First-principles data

crystal  space group  case  experiment  theory  result
ordered MgCdSn0.5Si0.5O4  Imm2, no. 44  -  -  SevenNet-0 (machine-learned potential)  bulk modulus 130 GPa
TiP2S6  Fdd2, no. 43  -  a = 7.44, b = 10.842, c = 21.535 Å (diffraction, on the paper's own axes)  PBEsol  lattice constant a 7.814 Å; lattice constant b 11.29 Å; lattice constant c 21.00 Å
Cu2La (10-11)  P6/mmm, no. 191  13.2 Å film  -  PBEsol  work function 3.24 eV
In3NPAs  P3m1, no. 156  Ge_As, 1 in 9  -  PBEsol  lattice constant a 3.965 Å; lattice constant c 9.994 Å; mean distance from the doped site to its 4 nearest neighbours 2.568 Å; change in volume per atom -0.109 %
Fe2MoB4 (001)  Immm, no. 71  6.3 Å film  -  LDA  work function 4.75 eV
ordered Si0.5Ge0.5 (11-20)  P-6m2, no. 187  9.8 Å film, hydrogen-capped  -  r2SCAN  electron affinity 3.24 eV
anhydrite (CaSO4)  Cmcm, no. 63  -  -  HSE03  computed widest gap near the Fermi level 7.795 eV; computed gap between filled and empty levels 7.795 eV
SiC3  P-4m2, no. 115  -  -  LDA  shear modulus (Hill average) 272.4 GPa; Young's modulus (Hill average) 625.1 GPa; Poisson's ratio (Hill average) 0.147; longitudinal speed of sound in a polycrystal 13.98 km/s; transverse speed of sound in a polycrystal 8.991 km/s; elastic Debye temperature 1476 K
InSc2N3  P-3m1, no. 164  -  -  r2SCAN  formation energy -1.41 eV/atom
wurtzite CdS  -  Ga_Cd, 1 in 18  -  MACE-MPA-0 (machine-learned potential)  substitution energy 0.19 eV
ordered In0.25Ga0.5Al0.25As  Pm, no. 6  neutral Vac_As (next to 3 Ga and 1 In), 32-atom cell  -  PBE+D3(BJ)  computed gap between filled and empty levels 0.000 eV
ilmenite-type LiNbO3  R-3  (0001) surface, 4.7 Å film  -  PBEsol  surface energy 0.29 J/m2
HfO2  P42/nmc  -  HfO2 (phase not stated): band gap 5.9 eV  HSE06@PBE  computed band gap 6.41 eV
fcc Ca  Fm-3m  -  Poisson's ratio 0.31 (348 K), longitudinal speed of sound 4.39 km/s, transverse speed of sound 2210 m/s (fcc (A1), 348 K), Debye temperature 230 K (compiled low-temperature limit)  PBE  Poisson's ratio (Hill average) 0.280; longitudinal speed of sound in a polycrystal 4.306 km/s; transverse speed of sound in a polycrystal 2.381 km/s; elastic Debye temperature 226.9 K
Si3Ge2Sn  P3m1, no. 156  -  -  PBE  lowest optical phonon at the zone centre (negative if imaginary) 53.95 cm⁻¹
Rb4F2BrCl  P4/m  -  -  r2SCAN  electron effective mass 0.43 m_e